First-principles data

1. anatase TiO2 (I41/amd), -2% biaxial strain in the (001) plane: r²SCAN+D3(BJ) cell volume per atom 11.2 Å³ per atom [experiment: unstrained TiO2 (I41/amd): volume = 11.35 Å³/atom (298 K, diffraction)]
2. beta-GaN: DFT (r2SCAN) cell volume per atom 11.4 Å³ per atom [experiment: GaN (P63mc): volume = 11.52 Å³/atom (diffraction)]
3. TiN: WC cell volume per atom 9.4 Å³ per atom [experiment: volume = 9.51 Å³/atom (diffraction)]
4. B2 AuY: PET-OMat-S (machine-learned potential) cell volume per atom 23.4 Å³ per atom [experiment: volume = 22.54 Å³/atom (diffraction)]